Computed values

hexagonal BaFCl in #187; LDA; cell volume per atom 23.0 A^3/atom [lab value: BaFCl (P4/nmm): volume = 23.56 Å³/atom (diffraction)]
ThSi2-type yttrium disilicide, uniaxial strain ε = +1.5% along [100]; PBEsol; cell volume per atom 18.8 A^3/atom [lab value: unstrained YSi2 (P6/mmm): volume = 17.71 Å³/atom (diffraction)]
MoV2 in I41/amd; MS-PBEl; cell volume per atom 14.3 A^3/atom
orthorhombic PbSi<sub>3</sub>CGe<sub>3</sub> in #25, +3.6% isotropic strain within the (100) plane; vdW-DF3-opt2; cell volume per atom 21.7 A^3/atom
rhombohedral AuCu<sub>3</sub> in #166; HSE06; cell volume per atom 13.4 A^3/atom [lab value: AuCu3 (Pm-3m): volume = 13.08 Å³/atom (diffraction)]
Ta3Sn in Pm-3n, -3.6% biaxial strain in the (001) plane; r²SCAN; cell volume per atom 17.7 A^3/atom [lab value: unstrained Ta3Sn (Pm-3n): volume = 18.36 Å³/atom (diffraction)]
BaRuCuGe2 in I-4m2; r²SCAN; cell volume per atom 21.4 A^3/atom
cubic W (tungsten) in #229, uniaxial strain ε = +0.75% along [110]; spline MEAM (force field); cell volume per atom 16.3 A^3/atom [lab value: unstrained W (Im-3m): volume = 15.85 Å³/atom (diffraction)]
orthorhombic CaIn<sub>2</sub>O<sub>4</sub> (calcium indate) in #63, +0.5% isotropic strain within the (100) plane; r2SCANh; cell volume per atom 12.6 A^3/atom
tetragonal YCoSi in #129; r²SCAN; cell volume per atom 17.3 A^3/atom
orthorhombic Ba<sub>2</sub>Sr<sub>2</sub>Li<sub>3</sub>AgAs<sub>4</sub> in #44; r²SCAN; cell volume per atom 25.8 A^3/atom
rhombohedral KYS<sub>2</sub> in #166; HSE06; cell volume per atom 25.9 A^3/atom [lab value: volume = 25.54 Å³/atom (293 K, diffraction)]
cubic Ni<sub>7</sub>Ge in #225, +3.6% isotropic strain within the (001) plane; HSE06 (remark: doubtful); cell volume per atom 11.5 A^3/atom
hexagonal Ag<sub>3</sub>Au in #194; HSE06; cell volume per atom 17.7 A^3/atom
Na2SrSe2 in P-3m1; PBEsol; cell volume per atom 27.1 A^3/atom
Heusler MnPd2Ge in Fm-3m; optB86b-vdW; cell volume per atom 14.7 A^3/atom
chalcostibite CuSbS2 in Pnma, +1.5% uniaxial strain along [100]; PBEsol; cell volume per atom 20.2 A^3/atom [lab value: unstrained CuSbS2 (Pnma): volume = 20.69 Å³/atom (diffraction)]
monoclinic AgGe<sub>2</sub>P<sub>3</sub> in #8; vdW-DF2; cell volume per atom 23.7 A^3/atom
GaAl2B2N5 in Imm2, at 2 GPa; PBEsol; cell volume per atom 8.5 A^3/atom
cubic HfAuZn<sub>2</sub> in #216; TM; cell volume per atom 16.3 A^3/atom
rhombohedral ordered Zr<sub>0.25</sub>Ti<sub>0.75</sub>S<sub>2</sub> in #166; PBEsol; cell volume per atom 19.6 A^3/atom
rhombohedral YTa<sub>3</sub>Al<sub>8</sub> in #160; optB88-vdW; cell volume per atom 17.1 A^3/atom
LiCaN in P42/mmc; PET-OMat-S (machine-learned potential); cell volume per atom 15.5 A^3/atom
trigonal SrZnCdF<sub>6</sub> in #149; PBEsol; cell volume per atom 15.3 A^3/atom